First-principles data

VLi2Se2 in P-4m2, [001], [100] shear strain component = +6.75% / hybrid DFT (HSE06) / calculated electronic band gap 0.0 eV
Al5InN6 in P3m1, same cell size and shape as InGa5N6 / DFT (LDA) / average electron effective mass 0.31 m0
ReWO6 in Pmma / DFT (r2SCAN) / N(E) within ~0.4 eV of EF 0.130 states/eV per atom
MoTiCN in P3m1, -2.4% equibiaxial strain in (10-10) / DFT-PBEsol / E_strained − E_unstrained 27.18 meV/atom / average in-plane normal stress (+ tensile, − compressive) -18.49 GPa
GaAlNP in Pm / PET-OMat-S (machine-learned potential) (remark: without LO-TO splitting) / ω_max(Γ) 669 cm⁻¹
HgCdSSe in R3m, -4.5% equibiaxial strain in (0001) / Stillinger-Weber (force field) / cell volume per atom 25 Å³/atom
CaMgZr2P4 in P4/mmm / MACE-MPA-0 (machine-learned potential) (remark: without LO-TO splitting) / ω_max(Γ) 369 cm⁻¹
SnGe2Si2 in Cm, +1% equibiaxial strain in (001) / DFT-PBEsol (remark: doubtful: the gap is so narrow that the bands may be inverted) / average electron effective mass 0.24 m0
Ga2AlIn3S3Se3 in Cm / PET-MAD-S 1.6+D3(BJ) (machine-learned potential) / minimum optical phonon frequency ω_min at the Γ point (imaginary modes negative) 54.78 cm⁻¹
Ti2BaO5 in C2/m, (001) in-plane biaxial strain of +3%, no out-of-plane cell relaxation / DFT (r2SCAN) / average electron effective mass 1.00 m0
Sn5MgO6 in Cm / PBE0@PBE / calculated minimum direct band gap 2.515 eV
BaNi2Ge2 in I4/mmm / DFT-PBE (remark: doubtful: it includes the strain energy of another functional's geometry) / formation energy from the elements -0.4 eV per atom
Sn2NaAsBr2 in P-6m2 / DFT-PBEsol / formation energy from the elements -0.7 eV per atom
SnPbO2Se in I4mm / DFT-PBE / cell volume per atom 19 Å³/atom
SnGeSe2 in Pmc21, (001) in-plane biaxial strain of +1.5%, no out-of-plane cell relaxation / DFT (LDA) / harmonic average of the effective mass of holes over crystal directions 0.408 m0
Nb2WMoSe8 in Imm2 / DFT (LDA) (remark: doubtful: it includes the strain energy of another functional's geometry) / formation energy from the elements -0.8 eV per atom
NiPdGe2 in Pmn21, +1.5% uniaxial strain parallel to [001] / MACE-MPA-0 (machine-learned potential) / E_strained − E_unstrained 0.837 meV/atom / uniaxial stress (tension positive) 1.190 GPa
TiHf2NbO8 in Cmm2 / DFT-PBEsol / cell volume per atom 12 Å³/atom
BaHfZn2 in P4/mmm, -1% uniaxial strain along [110] / SevenNet-l3i5 (machine-learned potential) (remark: doubtful: it relaxed to a cell whose proportions differ from the given one's by over 8%) / cell volume per atom 24 Å³/atom
Cr4NiMgO8 in F-43m / rigid-ion Morse (force field) / cell volume per atom 11 Å³/atom
NbNaS2 in P63/mmc, -3% equibiaxial strain in (10-10) / DFT-PBEsol (remark: doubtful) / average electron effective mass 0.62 m0
NiAs-type CrSb, ferromagnetic configuration / DFT-PBE / formation energy from the elements 0.1 eV per atom; vs lab value: CrSb (P63/mmc): formation enthalpy -6 kJ/mol, or -0.031 eV per atom (give or take 0.028, at 298 K, by direct synthesis calorimetry)
PbZnSeTe in R3m / DFT-PBEsol / cell volume per atom 25 Å³/atom
Mn3GaN in Pm-3m, +0.8% biaxial strain in the (001) plane / PET-OMat-S (machine-learned potential) / cell volume per atom 11 Å³/atom; vs lab value: unstrained Mn3GaN (Pm-3m): volume 11.85 Å³/atom (diffraction)